tetragonal Zn4CdS5 [I-4m2, tetragonal] by SevenNet-0 (machine-learned potential) -> elastic constant C44 35.81 GPa, VRH Poisson's ratio 0.323, v_L (polycrystal) 4.993 km s⁻¹, polycrystalline shear wave velocity 2.552 km s⁻¹, Debye temperature (elastic) 306.9 K
PbAl2HfO6 [P-3m1] by GGA-PBE -> theoretical band-gap energy 1.25 eV
CdZn2Se3 [P63mc] by GGA-PBEsol -> arithmetic mean of the Voigt and Reuss shear moduli 22.03 GPa, isotropic Young's modulus in the Voigt–Reuss–Hill (VRH) scheme 58.75 GPa, elastic constant C11 87.26 GPa, elastic constant C12 45.06 GPa, elastic constant C13 38.36 GPa
C54 TiSi2, at 1.5 GPa by r²SCAN -> average volume per atom 13.8 Å3/atom; vs experiment: TiSi2 (Fddd) at ambient pressure: volume 14.14 Å³/atom (diffraction)
monoclinic Ni3Ag3Sn2 [Pm, monoclinic] by GGA-PBEsol -> average volume per atom 16.8 Å3/atom
rhombohedral ScInO3 [R3c, rhombohedral], at 9 GPa by HSE -> theoretical band-gap energy 4.72 eV
orthorhombic TaTiO4 [Cmmm, orthorhombic] by MACE-MPA-0 (machine-learned potential) -> average volume per atom 11.4 Å3/atom
monoclinic Mn2Ge2Se2TeS [Pm, monoclinic] by optB88-vdW (remark: not the ground state; doubtful: it includes the strain energy of another functional's geometry) -> formation energy per atom -0.25 eV/atom
trigonal Sn2GeSe6 [P-31m, trigonal], at 4.5 GPa by HSEsol -> theoretical band-gap energy 0.00 eV
MnCo2 [P-3m1] by PW91 (remark: without LO-TO splitting) -> highest Γ-point phonon frequency 301 cm-1
triclinic Sn3C4Si3 [P1, triclinic] by GGA-PBEsol -> density 5.049 g cm⁻³, average nearest-neighbour interatomic distance 1.914 angstrom, a 3.245 angstrom, b-axis length 4.598 angstrom, unit-cell edge length c 11.02 angstrom, ⟨d_NN⟩ (C site, 4-fold coordination) 1.910 angstrom
tetragonal MoAs [I4_1md, tetragonal] by GGA-PBE -> average volume per atom 16.6 Å3/atom
hexagonal GeO2 by GGA-PBEsol -> E − E(C2/c) -37.79 meV atom⁻¹
rhombohedral YSc4N5 [R-3m, rhombohedral], +1.6% biaxial strain in the (10-10) plane, other dimensions held by GGA-PBEsol -> average nearest-neighbour interatomic distance 2.275 angstrom, minimum first-shell coordination distance d_min of Y 2.372 angstrom, distance from yttrium to the furthest atom in its first coordination sphere 2.380 angstrom
BaCaTi2O6 [I-42m], +2.4% biaxial strain in the (100) plane by rigid-ion Morse (force field) (remark: doubtful) -> average volume per atom 12.6 Å3/atom
BaTiO3 [Amm2], +4.5% uniaxial strain along [100] by GGA-PBE -> a 4.159 angstrom, b-axis length 5.682 angstrom, unit-cell edge length c 5.710 angstrom, density 5.739 g cm⁻³, average nearest-neighbour interatomic distance 2.089 angstrom, minimum first-shell coordination distance d_min of Ti 1.860 angstrom; vs experiment: BaTiO3 (Amm2): a = 3.99, b = 5.669, c = 5.682 Å (diffraction, on the paper's own axes); unstrained BaTiO3 (P4mm): density 5.9 g/cm³ (single crystal, given as specific gravity)
monoclinic Hf4ZrO10 [C2/m, monoclinic], at 2.5 GPa by GGA-PBEsol -> a 11.76 angstrom, b-axis length 3.546 angstrom, unit-cell edge length c 8.685 angstrom, density 10.17 g cm⁻³, average nearest-neighbour interatomic distance 2.163 angstrom, minimum first-shell coordination distance d_min of Hf 2.158 angstrom
tetragonal MgZn3O4 [I-42m, tetragonal], -0.75% biaxial strain in the (001) plane by PET-OMAD-S (machine-learned potential) -> average volume per atom 11.8 Å3/atom
hexagonal ZnSnS2 [P-6m2, hexagonal] by rev-vdW-DF2 -> formation energy per atom -0.52 eV/atom
cubic BaSnO3 [Pm-3m], +1% biaxial strain in the (111) plane by PET-OMAD-S (machine-learned potential) -> E(ε) − E(0) 2.566 meV atom⁻¹, average of the two in-plane principal stresses (tension taken as positive) 2.888 GPa
InNiBr3 [Pnma] by DFT-LDA -> maximum local spin moment 1.246 Bohr magnetons
monoclinic NaCrWS4 [P2/m, monoclinic] by GGA-PBEsol (remark: doubtful: it includes the strain energy of another functional's geometry) -> formation energy per atom -0.73 eV/atom
tetragonal Li2BaTa2O7 [I4/mmm, tetragonal], -1.5% uniaxial strain along [110] by r²SCAN -> theoretical minimum direct energy gap 2.991 eV
orthorhombic Bi2Se3 [Pnma, orthorhombic], -3% biaxial strain in the (010) plane by PET-OMat-S+D3(BJ) (machine-learned potential) -> E(ε) − E(0) 10.95 meV atom⁻¹, average of the two in-plane principal stresses (tension taken as positive) -2.198 GPa
rhombohedral CdSnS3 [R3m, rhombohedral], -3% uniaxial strain along [1-100] by DFT-LDA -> average volume per atom 20.4 Å3/atom
ZrSnS2Se2, sheet by GGA-PBEsol -> average nearest-neighbour interatomic distance 2.604 angstrom, distance between the outermost atomic planes 3.230 angstrom, a 3.681 angstrom, b-axis length 6.534 angstrom, ⟨d_NN⟩ (Zr site, 6-fold coordination) 2.610 angstrom
ε-Fe, +1.5% biaxial strain in the (0001) plane, other dimensions held by MEAM (force field) (remark: without LO-TO splitting) -> highest Γ-point phonon frequency 243 cm-1
HfS3, sheet, +1.6% biaxial strain in its plane by GGA-PBEsol -> EA 4.87 eV
monoclinic SnSi3Ge4 [Cm, monoclinic] by PET-OMat-S (machine-learned potential) -> average volume per atom 23.8 Å3/atom
monoclinic InAlGa2As2Bi2 [Pm, monoclinic], +3.6% shear strain between [001] and [010] by GGA-PBEsol -> average nearest-neighbour interatomic distance 2.551 angstrom, minimum first-shell coordination distance d_min of Al 2.474 angstrom, distance from aluminum to the furthest atom in its first coordination sphere 2.739 angstrom
Be3HgO4 [I-42m] by GGA-PBE -> density 6.572 g cm⁻³, average nearest-neighbour interatomic distance 1.766 angstrom, a 4.283 angstrom, unit-cell edge length c 8.034 angstrom, ⟨d_NN⟩ (Hg site, 4-fold coordination) 2.171 angstrom
rhombohedral AgBiSe2 [R-3m, rhombohedral] by GGA-PBE -> a 4.198 angstrom, unit-cell edge length c 19.86 angstrom, density 7.805 g cm⁻³, average nearest-neighbour interatomic distance 2.911 angstrom; vs experiment: a = 4.165, c = 19.793 Å (diffraction); AgBiSe2 (P-3m1): density 7.95 g/cm³ (300 K, X-ray density)